DFT results

Crystal & Symmetry & Functional & Remark & Result & experimental value \\
\hline
NiRu$_4$P$_3$ (nickel ruthenium phosphide) & P6$_3$mc, hexagonal & r2SCAN meta-GGA & metallic, and in good metals electrons carry most of the heat & bulk/shear modulus ratio 2.58; longitudinal sound velocity 6.51 km s⁻¹; transverse sound velocity 3.29 km s⁻¹; Debye velocity 3.69 km s⁻¹; Debye temperature 464 K; minimum lattice thermal conductivity κ$_{min}$ 1.3 W/m-K & - \\
Ba$_2$PdNbO$_6$ (barium palladium niobium oxide) & Fm$\bar{3}$m, cubic & r2SCAN meta-GGA & - & imaginary part of the interband dielectric function at 0.5 eV 17; imaginary part of the interband dielectric function at 0.75 eV 9.8; imaginary part of the interband dielectric function at 1 eV 1.9; imaginary part of the interband dielectric function at 1.25 eV 0.30; imaginary part of the interband dielectric function at 1.5 eV 0.32; imaginary part of the interband dielectric function at 2 eV 0.62 & - \\
BaB$_{12}$H$_{12}$ & P31c, trigonal & HSE06 hybrid DFT & - & calculated smallest direct gap 7.00 eV; calculated E$_{gap}$ with SO coupling 6.96 eV & - \\
C$_8$H$_{18}$N$_2$O$_4$ & P$\bar{1}$, triclinic & r2SCAN+rVV10 & - & cell volume per atom 7.7 Å³ per atom & volume = 8.17 Å³/atom (150 K, diffraction) \\